First-principles data

PBEsol predicts that tetragonal MgIn$_2$ZrN$_4$ [I$\bar{4}$2m, #121] has a Debye temperature Θ$_D$ from the average sound velocity of 394.9 K. HSE06 gives tetragonal Sr$_2$Cu [I4/mmm, #139] an average volume per atom of 36.8 Å³ per atom. PBEsol predicts that β-MoB [Cmcm] (-0.8% biaxial strain in the (001) plane) has a wavenumber of the lowest-lying optical phonon at the Brillouin zone centre (negative if imaginary) of 215.6 1/cm. PBEsol predicts that orthorhombic NbPdPt [Imm2, #44] (on the lattice of NbCoPd) (remark: doubtful: differences from other cells or methods may come from unequal k-meshes, smearings or other settings) has a wavenumber of the lowest-lying optical phonon at the Brillouin zone centre (negative if imaginary) of 177.7 1/cm. PET-OMat-S (machine-learned potential) predicts that ZrNi2P2 [P-3m1] has a bulk modulus of 155 GPa. AM05 gives HfGeO4 [I41/a] (+2.4% biaxial strain in the (001) plane, other dimensions held) an E$_{strained}$ − E$_{unstrained}$ of 20.94 meV atom⁻¹ and a direction-averaged in-plane stress σ$_{ip}$ (positive for tension) of 12.85 GPa. PET-OMat-S (machine-learned potential) gives V2Co3Ni [Cmmm] (at 5 GPa) a wavenumber of the lowest-lying optical phonon at the Brillouin zone centre (negative if imaginary) of 141.9 1/cm. GW (G0W0@HSE06) predicts that tetragonal AuAlSe$_2$ [I$\bar{4}$2d, #122] has a calculated bandgap of 1.39 eV. rVV10 gives GePTe3 [R-3] (-3% biaxial strain in the (0001) plane) a lattice constant a of 6.874 angstrom, a lattice parameter c of 22.34 angstrom, a mass per unit volume of 5.300 g/cm^3, an average distance from each atom to its closest neighbor of 2.587 angstrom, a shortest Te–neighbor distance in the first coordination shell of 2.620 angstrom and a maximum first-shell bond length around tellurium of 2.641 angstrom. HSE06 predicts that rhombohedral Be$_2$Zn$_3$S$_5$ [R3m, #160] has a calculated E$_g$ (direct) of 4.059 eV. LDA gives rhombohedral InAlO$_3$ [R3m, #160] (remark: doubtful: it includes the strain energy of another functional's geometry) an E$_{form}$ of -2.60 eV per atom. r2SCAN predicts that IrAgLi2Cl6 [P-3m1] has an average volume per atom of 28.9 Å³ per atom. HSE06 predicts that LaZnGe [Imma] has a calculated bandgap of 0.00 eV. B3PW91 predicts that InGaN2 [P-4m2] (at 15 GPa) has a calculated bandgap of 2.08 eV. In experiments on In0.5Ga0.5N (alloy, wurtzite, P63mc), the band gap is 1.75 eV (film, 295 K, optical absorption). r2SCAN gives CaWO4 [I41/a] an elastic stiffness coefficient c$_{44}$ of 34.20 GPa, a Poisson's ratio ν$_H$ in the Hill approximation of 0.305, a longitudinal wave velocity of the polycrystalline aggregate of 4.720 km s⁻¹, a v$_t$ (polycrystal) of 2.501 km s⁻¹ and a Debye temperature Θ$_D$ from the average sound velocity of 353.1 K. In the lab, it shows a C44 of 33.61 GPa (300 K, ultrasound velocities), a Poisson's ratio of 0.299 (tetragonal, 293 K, Hill average of measured adiabatic single-crystal elastic constants), a longitudinal speed of sound of 4.553 km/s (tetragonal, 295 K, Hill average of measured adiabatic single-crystal elastic constants), a transverse speed of sound of 2.465 km/s (tetragonal, 295 K, Hill average of single-crystal elastic constants) and a Debye temperature of 348.1 K (tetragonal, 295 K, from elastic constants, Hill average of measured adiabatic single-crystal elastic constants). PBEsol gives Al2CrN3 [C2/m] a magnetic moment of 0.00 μ_B/atom.